DFT results

Formula & Symmetry & Case & experimental value & Functional & Remark & Result \\
\hline
tetragonal CdGeSe$_{4}$Zn & I$\bar{4}$, #82 & - & - & DFT-LDA & - & average volume per atom 23.9 A^3/atom \\
cubic BiSc & Pm$\bar{3}$m, #221 & - & - & GGA-PBEsol & doubtful & mean Fermi speed 3.026 10⁵ m/s \\
wurtzite LiBr & P63mc & at 1.5 GPa & LiBr (Fm-3m) at ambient pressure: volume 20.81 Å³/atom (diffraction) & GGA-PBEsol & - & average volume per atom 23.0 A^3/atom \\
cubic TaTi$_{2}$ & Fd$\bar{3}$m, #227 & using the TaV$_{2}$ cell parameters & - & GGA-PBEsol & - & net spin moment 0.00 μB/atom \\
In7GaTe3Se5 & P3m1 & - & - & r²SCAN+D3(BJ) & - & average volume per atom 31.3 A^3/atom \\
tetragonal CsGe$_{2}$LaO$_{6}$ & P4/mmm, #123 & - & - & HSE06 hybrid DFT & - & calculated min. direct gap 1.115 eV \\
monoclinic ordered Pb$_{2}$SnS$_{1.5}$Se$_{1.5}$ & Cm, #8 & - & - & MACE-MPA-0 (machine-learned potential) & - & E$_{f}$ -0.51 eV per atom \\
cubic CoMn$_{2}$Pb & F$\bar{4}$3m, #216 & using the Mn$_{2}$CoGe cell parameters & - & GGA-PBEsol & - & elastic stiffness c12 388.1 GPa; elastic stiffness c44 162.5 GPa; maximum atom-resolved spin moment 2.513 μB; polycrystalline Poisson's ratio ν (Hill average) 0.418 \\
TiZrNiSi3 & Amm2 & - & - & r2SCAN meta-GGA & - & average volume per atom 15.2 A^3/atom \\
monoclinic Mo$_{4}$W$_{5}$ & C2/m, #12 & (001) plane strained biaxially by -3%, remaining dimensions unchanged & - & EAM (force field) & - & strain energy 63.69 meV per atom; half-trace of the in-plane stress tensor (compression negative) -22.70 GPa \\
cubic PdPtTa$_{6}$ & Pm$\bar{3}$, #200 & uniaxial strain ε = +0.8% along [111] & - & r2SCAN meta-GGA & - & near-Fermi-level density of states (DOS, window half-width ≈ 0.2 eV) 1.005 states/eV per atom; strain energy 0.720 meV per atom; longitudinal stress in uniaxial tension (+) or compression (−) 1.678 GPa \\
trigonal NaRb$_{2}$Se$_{9}$Ta$_{3}$ & P$\bar{3}$m1, #164 & - & - & SevenNet-0 (machine-learned potential) & - & lowest optical-branch frequency at the BZ center (negative for an imaginary mode) -95.92 cm^-1 \\